Computed values

At the r²SCAN+U level, CrO(OH) [Pmn2_1] shows a shear modulus of 115 GPa, a Young's modulus of 286 GPa, a Poisson's ratio of 0.24, a mass per unit volume of 4.51 g/cm³, an incompressibility K of 181 GPa and a universal anisotropy index (5G_V/G_R + K_V/K_R − 6) of 0.23. Measurements on it find a bulk modulus of 191 GPa (300 K, synchrotron X-ray diffraction to 6.2 GPa). Measurements on CrO(OH) (bracewellite, Pnma) find a density of 4.286 g/cm³ (calculated from X-ray cell). At the hybrid DFT (HSE06) level, Ca3SeF3 [R-3] shows a computed direct gap E_g^dir of 1.89 eV and a computed energy gap including spin-orbit interaction of 1.59 eV. According to r²SCAN+rVV10 shifted to the HSE06 gap, C7H8N2O [P2_1] has a RI (long-wavelength limit) of 1.76, an electronic contribution to the dielectric constant of 3.08, a refractive index n (λ = 589 nm) of 1.80, a birefringence Δn at long wavelengths of 0.137, a birefringence Δn at 589 nm of 0.151 and an Abbe value of 24. At the DFT (r2SCAN) level, YSc2Sn intermetallic [P4/mmm] shows an absolute local spin moment on Y including SOC of 0.43 μB, an absolute local spin moment on Sc including SOC of 0.71 μB and a net spin magnetic moment including spin–orbit interaction of 2.61 μB per formula unit. At the DFT (r2SCAN) level, Mg15In intermetallic [P-6m2] shows an interband contribution to ε_2 at 0.5 eV of 154, an interband contribution to ε_2 at 0.75 eV of 111, an interband contribution to ε_2 at 1 eV of 88, an interband contribution to ε_2 at 1.25 eV of 49, an interband contribution to ε_2 at 1.5 eV of 25 and an interband contribution to ε_2 at 2 eV of 9.4. At the r²SCAN+rVV10 level, La4P2TeSe [P2/m] shows an unscreened Drude plasma energy of 3.56 eV, a minimum unscreened plasma energy over polarizations of 3.08 eV, a lowest plasmon energy of 1.48 eV, an optical transparency window width ΔE above the plasmon of 0.51 eV, a solar-weighted absorptance of an optically thick sample of 63 % and a luminous transmittance T_lum for a 10 nm thin film of 68 %. According to DFT (r2SCAN), AgMo2SbO8 [I-4] has an average net Bader charge per Ag atom of 0.82 e, an average net Bader charge per Mo atom of 2.72 e, an average net Bader charge per Sb atom of 2.16 e and an average net Bader charge per O atom of -1.05 e. According to DFT (r2SCAN), the 121Sb Mössbauer spectrum of Ti2Ir2BiSb [Pm] has a mean isomer shift δ with respect to InSb of 2.94 mm/s.